Calculated properties

BrClH2Sr2 [P4mm, #99], -1.6% strain applied along the [100] axis
functional: DFT (LDA)
theoretical bandgap energy: 3.67 eV

NbWV2O8 [P2/m], -0.75% uniaxial strain along [100]
functional: DFT-PBE
lattice parameter along the a axis: 4.712 Å
b lattice parameter: 2.938 Å
c-axis length: 9.535 Å
density ρ: 6.373 g/cm^3
average nearest-neighbor distance: 1.970 Å
minimum distance from O to its nearest neighbors: 1.932 Å

CsLaSeTe [Pmm2, #25]
functional: DFT (LDA)
theoretical bandgap energy: 1.62 eV

CO8Si2Sn [C2, #5], -0.75% equibiaxial strain in (001)
functional: DFT-PBEsol
electron effective mass m*: 0.67 m0

simple cubic Ge [Pm-3m]
functional: DFT-PBE
mean atomic volume: 19.9 Å^3/atom
lab value: Ge (Fd-3m): volume 22.63 Å³/atom (298 K, diffraction)

CoNi3Si4 [R3, #146]
functional: BLYP
formation energy: -0.16 eV per atom

BiNbO4 [Cmmm]
functional: DFT-PBEsol
density ρ: 7.225 g/cm^3
average nearest-neighbor distance: 2.035 Å
lattice parameter along the a axis: 7.177 Å
b lattice parameter: 7.274 Å
c-axis length: 3.222 Å
mean distance between the niobium site and the 6 closest atoms: 2.011 Å
lab value: BiNbO4 (phase not stated): density 7.297 g/cm³ (from XRD lattice parameters)

cubic SrTiO3 [Pm-3m], started as Pm-3m
functional: DFT (LDA)
formation energy: -3.60 eV per atom
lab value: formation enthalpy -1684 kJ/mol (cubic)

GaMn3Zn2 [P4/mmm, #123]
functional: DFT-PBE
mean atomic volume: 13.5 Å^3/atom

Mg4TiSnO8 [P2/m]
functional: DFT (r2SCAN)
remark: doubtful
electron effective mass m*: 2.33 m0

LaZn [Pm-3m, #221]
functional: DFT (LDA)
average DOS within approximately ±0.2 eV of the Fermi level: 0.961 states/eV per atom
average Fermi velocity: 4.556 10⁵ m/s

HfO4Zr [P4/mmm, #123], at 8 GPa
functional: mBJ
remark: doubtful
hole conductivity effective mass (directional harmonic mean): 0.770 m0